DFT results

[PBEsol+D3(BJ)] cubic GaP, (001)-plane biaxial strain: -1%: volume = 19.9 Å³/atom [experiment: unstrained GaP (F-43m): volume = 20.24 Å³/atom (diffraction)]
[DFT (PBE)] palladium nickel germanide Pd3NiGe4 (Pm, No. 6), under 10 GPa: volume = 15.0 Å³/atom
[SevenNet-0+D3(BJ) (machine-learned potential)] Sr2ZrHfO6 (Amm2): formation energy = -3.40 eV/atom
[SevenNet-l3i5 (machine-learned potential)] Cr6IrPd (P-6m2): volume = 12.6 Å³/atom
[DFT (PBE)] Mg-Sn compound Mg7Sn (P-6m2, No. 187): density of states within about 0.2 eV of the Fermi level = 0.458 states/eV per atom
[DFT (PBEsol)] tantalum molybdenum carbide Ta2MoC3 (I4/mmm, No. 139): density of states within about 0.2 eV of the Fermi level = 0.373 states/eV per atom
[GFN1-xTB (tight binding)] InAl2BP4 (P3m1, No. 156), uniaxial ε_[0001] = +1.5%, ε⊥ = 0: energy relative to the unstrained cell = 2.443 meV/atom, uniaxial stress, positive in tension = 2.559 GPa
[r2SCAN meta-GGA] ordered Hg0.2Cd0.8Te (I-4, No. 82): volume = 35.3 Å³/atom
[DFT (PBE)] Au3Cu5O4 (C2) (remark: doubtful: it includes the strain energy of another functional's geometry): formation energy = -0.23 eV/atom
[WC] tin platinum telluride SnPtTe4 (P-3m1, No. 164): density of states within about 0.2 eV of the Fermi level = 0.463 states/eV per atom
[PET-OMAD-S+D3(BJ) (machine-learned potential)] ordered CdS0.5Se0.5 (P3m1, No. 156): volume = 25.6 Å³/atom
[r2SCAN meta-GGA] Pb7Sn (P3m1): formation energy = 0.17 eV/atom